First-principles data

When Au8MgIn15 (F-43m) is calculated with r2SCAN meta-GGA, the lattice constant a is 13.09 Å.

We ran DFT (PBEsol) on Ca4IrO6 (R-3c) and found that its maximum atom-resolved spin moment is 0.569 μ_B. Measurements on it find an ordered moment of 0.42 μB (for Ir, taking the moments' arrangement from a calculation, at 4 K, by neutron diffraction, on a powder).

When Sn$_6$B$_3$O$_9$Br$_2$Cl (#146) is calculated with HSE06 hybrid DFT, the E$_f$ is -1.7 eV atom⁻¹.

We ran GAM on the (101) surface of Fe3Co2 (P4/mmm) (11.0 Å film) and found that its workfunction is 3.9 eV.

When MgAgInTe3 (P1) is calculated with MACE-MPA-0+D3(BJ) (machine-learned potential), the volume is 33 Å³ per atom.

We ran r2SCAN meta-GGA on the (010) surface of TiNbMoCo (Imm2) (4.3 Å film) and found that its mean density of states in a window of roughly ±0.2 eV centred on E$_F$ is 1.422 states/eV per atom.

We ran DFT-LDA on neutral antisite hafnium on the antimony sublattice in half-Heusler HfRuSb (24-site supercell) and found that its mean density of states in a window of roughly ±0.4 eV centred on E$_F$ is 0.855 states/eV per atom.

When the (100) surface of YRu2GeSi (I4mm) (8.3 Å film) is calculated with r²SCAN+rVV10, the mean density of states in a window of roughly ±0.2 eV centred on E$_F$ is 0.724 states/eV per atom.

When the (110) surface of Mg2NF (I41/amd) (5.9 Å film) is calculated with HSE06 hybrid DFT, the ionization energy is 4.4 eV.

We ran HISS on tantalum diarsenide (#12) and found that its computed energy of the lowest unoccupied state relative to the highest occupied state is 0.028 eV.

When a tungsten substitutional on zirconium (site 2 of 3) in Hf$_5$Zr$_3$C$_8$ (#156) (1 out of 9) is calculated with DFT (PBEsol), the mean density of states in a window of roughly ±0.4 eV centred on E$_F$ is 0.251 states/eV per atom.

When a (10$\bar{1}$0)-oriented Zr$_3$C$_2$N surface (#164) (11.4 Å thick layer) is calculated with MACE-MPA-0 (machine-learned potential), the surface formation energy is 3.4 J m⁻².

When a tin substitutional on gallium in HfFeCoGa (#216) (1 out of 8) is calculated with SCAN+rVV10 (remark: doubtful: it includes the strain energy of another functional's geometry), the ΔE$_{sub}$ is 1.0 eV.

We ran BLYP on Ti substituting for Zr in ZrNi3Ge2 (P63/mmc) (1 in 6) (remark: doubtful: it includes the strain energy of another functional's geometry) and found that its ΔE$_{sub}$ is 0.8 eV.

We ran DFT (PBEsol) on the neutral antimony vacancy in SrPt$_5$Sb (#2) (42-site supercell) and found that its mean density of states in a window of roughly ±0.4 eV centred on E$_F$ is 0.663 states/eV per atom.

We ran r²SCAN+SOC on a neutral Cu-on-Pd antisite in PdCu2In (P4/mmm) (32-atom cell) and found that its mean density of states in a window of roughly ±0.4 eV centred on E$_F$ is 0.352 states/eV per atom.